Simulation summary

compound; symmetry; method; result; experiment
AgAu5Cu; Imm2; r2SCAN; "density 16.40 g/cm³; mean distance to the nearest neighbour 2.810 Å; lattice constant a 2.912 Å; lattice constant b 3.914 Å; lattice constant c 20.55 Å; mean distance from Ag to its 12 nearest neighbours 2.902 Å"; -
orthorhombic MnPt4CoNi3; Imm2; r2SCAN; "density 14.86 g/cm³; mean distance to the nearest neighbour 2.574 Å; lattice constant a 3.725 Å; lattice constant b 8.038 Å; lattice constant c 7.986 Å; mean distance from Ni to its 12 nearest neighbours 2.638 Å"; -
monoclinic Rh3Co2Al5; P2/m; r2SCAN; "density 7.482 g/cm³; mean distance to the nearest neighbour 2.496 Å; lattice constant a 6.521 Å; lattice constant b 2.929 Å; lattice constant c 6.525 Å; β of the conventional cell 90.01 °"; -
beta-manganese pyrovanadate; C2/m; r2SCAN; "density 3.946 g/cm³; mean distance to the nearest neighbour 1.789 Å; lattice constant a 6.419 Å; lattice constant b 8.693 Å; lattice constant c 4.997 Å; β of the conventional cell 102.2 °"; density 3.8 g/cm³ (thortveitite type, X-ray), a = 6.713, b = 8.725, c = 4.969 Å (beta, monoclinic, diffraction, on the paper's own axes)
tetragonal Rh2AgAu3Zn6; I4mm; r2SCAN; "density 12.11 g/cm³; mean distance to the nearest neighbour 2.645 Å; lattice constant a 4.241 Å; lattice constant c 19.78 Å; mean distance from Au to its 14 nearest neighbours 2.906 Å; mean distance from Ag to its 14 nearest neighbours 2.902 Å"; -
monoclinic Ba2SnSiGe2; Pc; r2SCAN; "density 5.326 g/cm³; mean distance to the nearest neighbour 2.814 Å; lattice constant a 5.482 Å; lattice constant b 8.631 Å; lattice constant c 7.467 Å; β of the conventional cell 90.08 °"; -
cubic MgBeC; F-43m; HSE06; "density 2.549 g/cm³; mean distance to the nearest neighbour 2.125 Å; mean distance from Mg to its 4 nearest neighbours 2.125 Å; mean distance from Be to its 4 nearest neighbours 2.125 Å"; -
orthorhombic HfTi3N; Amm2; r2SCAN; "density 7.148 g/cm³; mean distance to the nearest neighbour 2.105 Å; lattice constant a 3.105 Å; lattice constant b 6.961 Å; lattice constant c 7.224 Å; mean distance from Ti to its nearest neighbour 2.079 Å"; -
monoclinic Cs6Ag3AuI2; C2; HSE06; "density 3.704 g/cm³; mean distance to the nearest neighbour 3.837 Å; lattice constant a 9.515 Å; lattice constant b 16.52 Å; lattice constant c 9.510 Å; β of the conventional cell 109.5 °"; -
monoclinic Y4NiPd3Si2; Cm; r2SCAN; "density 6.712 g/cm³; mean distance to the nearest neighbour 2.653 Å; lattice constant a 6.889 Å; lattice constant b 8.503 Å; lattice constant c 6.891 Å; β of the conventional cell 104.5 °"; -
corundum-type titanium(III) oxide; R-3c; r2SCAN; "density 4.601 g/cm³; mean distance to the nearest neighbour 2.015 Å; lattice constant a 5.103 Å; lattice constant c 13.80 Å; mean distance from Ti to its 6 nearest neighbours 2.041 Å"; density 4.6 g/cm³ (hexagonal, theoretical density), a = 5.15, c = 13.61 Å (α-Al2O3 type)
monoclinic Cd3Hg2Se3S2; Cm; HSE06; "density 6.209 g/cm³; mean distance to the nearest neighbour 2.590 Å; lattice constant a 22.25 Å; lattice constant b 4.285 Å; lattice constant c 6.060 Å; β of the conventional cell 105.8 °"; -
monoclinic SrMg3ZnO5; Cm; r2SCAN; "density 4.498 g/cm³; mean distance to the nearest neighbour 2.101 Å; lattice constant a 10.06 Å; lattice constant b 3.067 Å; lattice constant c 8.107 Å; β of the conventional cell 115.4 °"; -
monoclinic IST; C2/c; r2SCAN; "density 6.795 g/cm³; mean distance to the nearest neighbour 3.052 Å; lattice constant a 7.551 Å; lattice constant b 13.08 Å; lattice constant c 7.566 Å; β of the conventional cell 109.3 °"; -
MnFe3Sn2F12; C2; PBEsol; "density 4.451 g/cm³; mean distance to the nearest neighbour 2.066 Å; lattice constant a 11.66 Å; lattice constant b 9.073 Å; lattice constant c 5.379 Å; β of the conventional cell 115.6 °"; -
orthorhombic Y2CoAuC; Cmmm; r2SCAN; "density 8.206 g/cm³; mean distance to the nearest neighbour 2.338 Å; mean distance from Au to its 8 nearest neighbours 3.083 Å"; -